| Crystal | Space group | Functional | Result | measured |
|---|---|---|---|---|
| Hg3W7P2S12 | P-6 | hybrid DFT (HSE06) | magnetic moment per atom 0.00 μB per atom | - |
| brookite TiO2 | - | hybrid DFT (HSE06) | theoretical energy band gap 3.87 eV | band gap = 3.0 eV (brookite) |
| Na9Sn4 | P6_3/mmc | DFT (r2SCAN) | average volume per atom 27.9 Å³ per atom | Na9Sn4 (Cmcm): volume = 28.99 Å³/atom (diffraction) |
| Ti3Ni4Sb4 | I-42m | DFT (r2SCAN) | magnetic moment per atom 0.00 μB per atom | - |